First-principles data

Compound, Symmetry, Case, experiment, Theory, Remark, Result
Ge, P43212, -0.5% biaxial strain in the (001) plane, unstrained Ge (P43212): volume 20.45 Å³/atom (diffraction), MACE-MPA-0 (machine-learned potential), -, volume 21.8 Å³/atom
YAl2CNO, "R-3m, No. 166", -, -, MACE-MPA-0+D3(BJ) (machine-learned potential), -, bulk modulus 162 GPa
SrPb2Te2Se, "Immm, No. 71", -, -, DFT-PBEsol, -, formation energy -0.88 eV/atom
C18H10Cl2, "P-1, No. 2", at 3 GPa, -, HSE06+D3, -, longest distance from Cl to its first shell of neighbours 1.709 Å; change in volume -14.71 %
Ta2WFe, "P4/mmm, No. 123", no spin, -, BLYP+SOC, doubtful: it includes the strain energy of another functional's geometry, energy relative to the ferromagnetic start 57.62 meV per Fe atom
Sc4IrCu3, "I4/mmm, No. 139", I4/mmm order with 50% unlike pairs, -, DFT-PBEsol, -, formation energy -0.47 eV/atom
Rb3FeH6, "Fm-3m, No. 225", -, -, LDA (VWN), -, magnetic moment 0.10 μB/atom
theta-Ni2Si, "P6_3/mmc, No. 194", -, "Ni2Si (δ, orthorhombic, Pnma): formation enthalpy -33.6 kcal/mol", DFT-r2SCAN, -, formation energy -0.49 eV/atom
WCu5, "Amm2, No. 38", -, -, PET-OMat-S (machine-learned potential), -, shear modulus (Hill average) 46.00 GPa; Young's modulus (Hill average) 125.9 GPa; Poisson's ratio (Hill average) 0.369; longitudinal speed of sound in a polycrystal 4.500 km/s; transverse speed of sound in a polycrystal 2.051 km/s; elastic Debye temperature 295.1 K
UPO, P4/nmm, -, -, BEEF-vdW, -, formation energy -1.96 eV/atom
KCaTa2O6, Fm-3m, -, -, MS2, -, volume 12.7 Å³/atom
Fe3PdNi12, P4/mmm, +1.5% shear strain between [001] and [110], -, DFT-PBEsol, -, mean distance to the nearest neighbour 2.441 Å; shortest distance from Ni to its first shell of neighbours 2.419 Å; longest distance from Ni to its first shell of neighbours 2.574 Å